DFT results

compound, space group, system, theory, remark, result, observed
Fe4CoGa5, P4/mmm, -, LDA (VWN), -, magnetic moment 0.23 Bohr magnetons per atom, -
Cs2NaYbCl6, "Fm-3m, No. 225", "+2.4% biaxial strain parallel to (001), zero out-of-plane strain", HSE06, 4f levels left out, computed band gap Eg 6.58 eV, "Cs2NaYbCl6 (Fm-3m): optical gap = 4.12 eV (nanostructure, UV-vis absorption)"
WFe2Ni5, I4/mmm, -, PET-OMat-S (machine-learned potential), without LO-TO splitting, highest optical phonon frequency at Γ 281 cm^-1, -
ordered RbAu3Sn0.5Si0.5, "R3m, No. 160", -, LAK, -, optical transition energy (median) 1.614 eV, -
GeS2, "I-42d, No. 122", "(100) biaxial strain, ε = +1%", LDA, -, me* 0.69 m0, -
Cd5Be3S7Te, "Cm, No. 8", under uniaxial strain of -2% in the [010] direction, r2SCAN0, -, computed band gap Eg 3.19 eV, -
Tl2NbSCl5, I4mm, -, LAK, -, reciprocal of the direction-averaged inverse hole effective mass 2.557 m0, -
ScSn2TaO6, "Fm-3m, No. 225", -, BEEF-vdW, -, lowest zone-centre optic mode frequency (negative when imaginary) -168.0 cm^-1, -
Nb7Co, "Pm-3, No. 200", -, mBEEF, -, electronic DOS in a window of about ±0.2 eV centered on the Fermi energy 1.100 states/eV per atom, -
Y3TiO6, "R3, No. 146", -, HSE06, -, largest single-site spin moment (m_max) 0.761 μB, -
Si, Ia-3, +1.2% uniaxial strain along [001], GFN1-xTB (tight binding), -, "ΔE vs. the undeformed cell 1.132 meV per atom; uniaxial stress (+ tensile, − compressive) 1.498 GPa", -
Na2SnSeTe, P21/m, -, PBEsol, -, me* 0.28 m0, -
Rb2CaMgSb2, "P-4m2, No. 115", -, PBEsol, -, average volume per atom 36.3 Å^3/atom, -
CuSbN2, I-42d, -, PBEsol, -, computed band gap Eg 0.00 eV, -
Ti3Ag, Pm-3m, -, EAM (force field), -, lowest zone-centre optic mode frequency (negative when imaginary) 142.7 cm^-1, -
Ga4Al3N4As3, "R3m, No. 160", -, PET-OMAD-S (machine-learned potential), without LO-TO splitting, highest optical phonon frequency at Γ 687 cm^-1, -